Calculated properties

γ-TiCu / DFT-r2SCAN / volume per atom 14.1 Å3/atom [lab value: volume 14.22 Å³/atom (diffraction)]
Ra3Bi4O12 (space group #65) / DFT-PBEsol / magnetic moment per atom 0.00 μ_B/atom
Y3ScO6 (space group #148) / DFT-HSE06 / phonon thermal conductivity κph at 300 K in the best heat-conducting direction, calculated with HSE06 12.59 W/m·K
Co4AlB4 (space group #71) / DFT-r2SCAN / largest local moment 0.46 Bohr magnetons / magnetization 0.00 T / absolute spin polarisation at the Fermi level 0.00 % / energy gain of the FM state over the most stable alternative spin configuration -5 meV per magnetic atom
TiTaO4 (space group P-421m) / DFT-HSE06 / largest local moment 0.69 Bohr magnetons / magnetization 0.00 T / energy gain of the FM state over the most stable alternative spin configuration -3 meV per magnetic atom
Ba6Sn2NCl (space group #14) / HSEsol / volume per atom 36.6 Å3/atom
Li2CoZnH6 (space group #225) / DFT-PBEsol / formation energy from the elements -0.21 eV/atom
AgPbBiSe3 (space group Imm2) / DFT-HSE06 (remark: without spin-orbit coupling) / computed bandgap 0.18 eV [lab value: AgPbBiSe3 (cubic, Fm-3m): band gap 0.48 eV]
Be3Zr2O7 (space group #113) / DFT-HSE06 / computed minimum vertical gap between the valence and conduction bands 5.42 eV
CuPt-ordered Ga2AsP / r2SCAN+rVV10 / theoretical density 4.79 g/cm3 / energy relative to competing phases 10 meV atom⁻¹ / cohesion energy 3.64 eV/atom
MgHg6 (space group #148) / DFT-r2SCAN / computed bandgap 0.00 eV
γ-S / BSE on r2SCAN / linear dichroism in S K-edge XAS 0.75 Mb / BSE depth of the lowest-energy S K-edge XAS peak below the CBM 2.1 eV